Simulation summary

We ran DFT (r2SCAN) on WNbCSi [Pmm2] and found that its heat of formation is -0.06 eV/atom. We ran DFT (r2SCAN) on orthorhombic Zr2VB4 [Immm] (+1.2% biaxial strain parallel to (001)) and found that its electronic density of states near the Fermi level (within about 0.2 eV) is 0.447 states/eV per atom, its E_strained − E_unstrained is 3.889 meV/atom and its average in-plane stress (tensile positive) is 4.565 GPa. When rhombohedral SnGeMoSiO6 [R3] is calculated with PBEsol+SOC (remark: doubtful: it includes the strain energy of another functional's geometry), the formation energy referenced to the R3 phases of Sn2MoSiO6 and Ge2MoSiO6 is -3.370 meV/atom. When rhombohedral Ge3Pb5 [R3m] is calculated with DFT (r2SCAN), the electronic density of states near the Fermi level (within about 0.2 eV) is 0.207 states/eV per atom. When tetragonal CaAg2GaGe [I4mm] is calculated with DFT (r2SCAN), the K_0 is 71 GPa. Experimentally, unstrained ScB2 (P6/mmm) has a volume of 10.08 Å³/atom (diffraction). When AlB2-type ScB2 (-1.6% biaxial strain parallel to (0001)) is calculated with DFT (LDA), the V/N is 9.3 Å³ per atom. We ran DFT (r2SCAN) on cubic Fr2MoCuI6 [Fm-3m] (at 1.5 GPa) (remark: not the ground state) and found that its magnetic moment per atom is 0.30 μB per atom. We ran DFT-PBEsol on monoclinic GaAl2As2Sb [Pm] (remark: doubtful) and found that its mean electronic dielectric constant ε_∞ is 11.80 and its isotropically averaged refractive index n(λ → ∞) is 3.436. We ran optB88-vdW on trigonal MoSeTe [P-3m1] and found that its electronic density of states near the Fermi level (within about 0.2 eV) is 0.526 states/eV per atom. We ran GFN1-xTB (tight binding) on orthorhombic SiGe [Fmmm] and found that its V/N is 24.2 Å³ per atom. We ran BLYP on orthorhombic K2PdSe2 [Cmc21] and found that its calculated band-gap energy is 0.99 eV. We ran DFT-PBEsol on cubic ScZrRu2 [Fm-3m] and found that its K_0 is 183 GPa. We ran hybrid DFT (HSE06) on rhombohedral ZnGeS2 [R3m] and found that its calculated lowest direct bandgap is 2.111 eV. When trigonal Cd2Hg4STe5 [P3m1] is calculated with DFT-PBEsol, the V/N is 32.8 Å³ per atom. When tetragonal Tl2MgGeS4 [I-42m] is calculated with TPSSh, the V/N is 24.1 Å³ per atom. When orthorhombic AlGa3C2O2 [Fmm2] is calculated with DFT-PBEsol (remark: doubtful), the hole effective mass m_h* harmonically averaged over directions is 0.607 m0. We ran hybrid DFT (HSE06) on hexagonal HfTaCSb [P-6m2] and found that its V/N is 16.4 Å³ per atom. When orthorhombic Mg2Zn2S3Te [Amm2] is calculated with DFT-PBEsol, the electron effective mass m* is 0.19 m0. We ran mBEEF on tetragonal Fe8Al [I4/mmm] (remark: doubtful: it includes the strain energy of another functional's geometry) and found that its heat of formation is -0.10 eV/atom. When V3Pd2 [I4/mmm] is calculated with DFT-PBEsol (remark: without LO-TO splitting), the highest Γ-point phonon frequency is 327 cm^-1. When hexagonal WPd3 [P63/mmc] is calculated with HSEsol, the calculated band-gap energy is 0.00 eV. When Li2ZnSi (P-3m1) is measured, the volume is 16.06 Å³/atom (diffraction). When cubic Li2ZnSi [F-43m] is calculated with SCAN, the V/N is 13.4 Å³ per atom. We ran hybrid DFT (HSE06) on cubic HfPdAgAl [F-43m] and found that its calculated band-gap energy is 0.00 eV. When Mg3Zn3S2Te4 [Cm] is calculated with PET-MAD-S 1.6 (machine-learned potential), the Hill shear modulus is 20.10 GPa, the Hill Young's modulus E_H is 52.68 GPa, the isotropic Poisson ratio (VRH) is 0.311, the polycrystalline longitudinal elastic wave velocity v_l is 4.142 km/s, the transverse elastic wave velocity in the polycrystal is 2.171 km/s and the elastic Debye temperature θ_D is 239.9 K.